Simulation summary

Compound, Space group, System, Theory, Remark, Result, measured
Pb4Sn2S4TeSe, Amm2, +1% biaxial strain in the (001) plane, HSEsol, -, computed smallest direct gap 1.201 eV, -
Al2AsBi, "R3m, No. 160", -, r²SCAN, doubtful: the gap is so narrow that the bands may be crossed or inverted, computed smallest direct gap 0.095 eV, -
GaAl2P3, I-4m2, -, PBEsol, -, computed smallest direct gap 1.726 eV, -
rutile titanium dioxide, -, under biaxial strain of +1% in the (001) plane, PBEsol, -, mean electronic relative permittivity 7.825; long-wavelength refractive index (mean over directions) 2.797; birefringence (extraordinary less ordinary index) 0.287, "unstrained TiO2 (rutile, P42/mnm): electronic permittivity 7.37 (weighted mean over directions), refractive index 2.9 (larger of the two principal indices), size of the birefringence 0.287 (visible)"
Hf3ZrC3N, "Pmmm, No. 47", -, rSCAN, doubtful: it includes the strain energy of another functional's geometry, energy of formation -1.43 eV/atom, -
L10 CoNi, -, -, EAM (force field), -, volume 12.0 Å³/atom, -
tungsten trioxide (WO3), "Cmcm, No. 63", under biaxial strain of +1.6% in the (010) plane, PBE, -, volume 14.6 Å³/atom, unstrained WO3 (P21/c): volume 13.24 Å³/atom (diffraction)
iron selenide (FeSe), "P4/nmm, No. 129", uniaxial strain ε = -1.5% along [110], rev-vdW-DF2, doubtful; without LO-TO splitting, top optical phonon 345 cm-1, -
cobalt disilicide (CoSi2), "I4/mmm, No. 139", -, PW91, -, energy of formation -0.05 eV/atom, "CoSi2 (Fm-3m): formation enthalpy -98.7 kJ/mol (powder, 298 K, Knudsen effusion mass spectrometry)"
cubic strontium titanate, -, with the lattice vectors of BaTiO3, PBEsol, without LO-TO splitting, top optical phonon 476 cm-1, "unstrained SrTiO3 (cubic perovskite, Pm-3m): highest zone-centre phonon 544 cm⁻¹ (single crystal, 300 K, infrared ellipsometry)"
Ta2O5, Cmmm, -, HSE06@PBE, -, computed smallest direct gap 4.518 eV, "Ta2O5 (Amm2): band gap 4.0 eV (powder, diffuse reflectance)"
AlIn4GaTe3Se3, -, "2D sheet, under an in-plane biaxial strain of -0.75%", PBE, -, "hole mass (harmonic mean over directions) 2.901 m_e; energy relative to the unstrained cell 0.862 meV/atom; mean in-plane stress, positive in tension -0.504 N/m", -
Ta3W2C5, "I4/mmm, No. 139", "(001) biaxial strain, ε∥ = +1.6%, ε⊥ = 0", PBE, -, mean distance to the nearest neighbour 2.212 Å; shortest distance from W to its first shell of neighbours 2.221 Å; longest distance from W to its first shell of neighbours 2.253 Å, -
Ge2ZrSiO6, "Amm2, No. 38", -, r2SCAN+rVV10, doubtful: it includes the strain energy of another functional's geometry, energy of formation -2.37 eV/atom, -
WMoN2, "P-3m1, No. 164", uniaxial strain ε = +1% along [0001], PBE, -, density of states within about 0.2 eV of the Fermi level 0.448 states/eV per atom; mean Fermi velocity 7.261 10⁵ m/s, -
CoV2RuO6, "R3, No. 146", "(0001) biaxial strain, ε∥ = +2%, ε⊥ = 0", PBEsol, -, density of states within about 0.2 eV of the Fermi level 0.540 states/eV per atom; spin polarisation near the Fermi level 99.73 %; largest spin moment on one atom 1.022 μB, -
Al2PAs, "R3m, No. 160", external pressure of 1 GPa, PET-MAD-S 1.6 (machine-learned potential), -, volume 21.4 Å³/atom, -
TaTi2Co6, "C222, No. 21", -, PBEsol, -, density of states within about 0.2 eV of the Fermi level 1.156 states/eV per atom; spin polarisation near the Fermi level -70.62 %; largest spin moment on one atom 0.703 μB, -
Sn3SSe2, I4/mmm, -, optB88-vdW, -, computed band gap 0.00 eV, -
W2MoS5Se, -, "sheet, -1% uniaxial strain along a shortest lattice vector", PBEsol, doubtful, electron affinity 4.00 eV, -
KSrCO3F, P-6m2, -, PBE, -, volume 16.7 Å³/atom, "volume 16.07 Å³/atom (293 K, diffraction)"
TaWSe2Te2, "P3m1, No. 156", under biaxial strain of +1% in the (0001) plane, PBEsol, -, density of states within about 0.2 eV of the Fermi level 0.500 states/eV per atom, -
SnSiGe2O8, "C2/m, No. 12", "C2/m ordering, 33% unlike pairs", RPBE, doubtful: it includes the strain energy of another functional's geometry, energy of formation -1.43 eV/atom, -
hafnium titanate (HfTiO4), "Pc, No. 7", under biaxial strain of +0.5% in the (001) plane, PBE, -, longest distance from O to its first shell of neighbours 2.183 Å; strain normal to the (001) plane -0.491 %, -